r2SCAN gives ZrGeO4 (Cmmm, no. 65) a theoretical smallest direct gap of 1.986 eV.
PBE+D3(BJ) predicts that CaHCl (P63/mmc, no. 194) (remark: doubtful: it includes the strain energy of another functional's geometry) has a formation energy of -1.57 eV/atom. Experimentally, CaHCl (P4/nmm) has a formation enthalpy of -1.742 eV per atom (at 298 K).
PBEsol predicts that a substitutional Pb impurity at the Na site in TlNaF2 (R-3m, no. 166) (sublattice concentration 1/7) (remark: doubtful) has a change in volume per atom of 3.803 %.
rigid-ion Morse (force field) gives ZrSnSiGeO8 (Pmmm) a volume of 10.7 Å³/atom.
PBEsol predicts that ZrMoN2 (P-6m2, no. 187) has a lattice constant a of 2.980 Å and a lattice constant c of 5.571 Å.
PBEsol gives the (100) surface of Cs2PdI6 (I4/mmm) (9.2 Å film) an ionization potential of 5.76 eV.
r2SCAN gives As substituting for Si (6-fold site) in PdNiSi2 (P21/m) (1 in 16) a density of states within about 0.4 eV of the Fermi level of 0.320 states/eV per atom.
HSE06@PBE predicts that As2Se3 (P21/c, no. 14) has a theoretical band gap of 1.55 eV. In experiments on it, the optical gap is 2.0 eV (monoclinic, single crystal, 10 K, direct-transition fit to absorption edge).